scandium sesquiselenide in Fddd by HSE06 -> computed VBM–CBM gap 1.46 eV [expt.: band gap = 2.13 eV]
AuBa7Cu8O48Si16 in P1 by HSE06 -> computed VBM–CBM gap 2.44 eV
BiCs2Cu in Cmcm by HSE06 -> computed VBM–CBM gap 1.34 eV
CaCu2O4Ti in P2/c by HSE06 -> computed VBM–CBM gap 2.70 eV
BrIZn in Pmmn by rev-vdW-DF2 -> computed VBM–CBM gap 1.87 eV
silver gallium ditelluride in P-4m2 by HSE06 -> computed VBM–CBM gap 0.55 eV [expt.: AgGaTe2 (chalcopyrite, I-42d): band gap = 1.32 eV (300 K)]
As12CdMg5Sn6 in I-4 by HSE06 -> computed VBM–CBM gap 0.72 eV
tetragonal strontium tin oxide in I4/mcm by r²SCAN -> computed VBM–CBM gap 2.55 eV [expt.: SrSnO3 (Pnma): optical gap = 4.1 eV (roughly, an indirect gap, at an unstated temperature)]
BiCa6Ge8O24 in C2 by HSE06 -> computed VBM–CBM gap 1.79 eV
zinc blende magnesium sulphide by HSE06 -> computed VBM–CBM gap 4.57 eV
Be4MoN4 in P63mc by HSE06 -> computed VBM–CBM gap 2.16 eV
B26Li2Sr3 in Cmmm by r²SCANh -> computed VBM–CBM gap 0.90 eV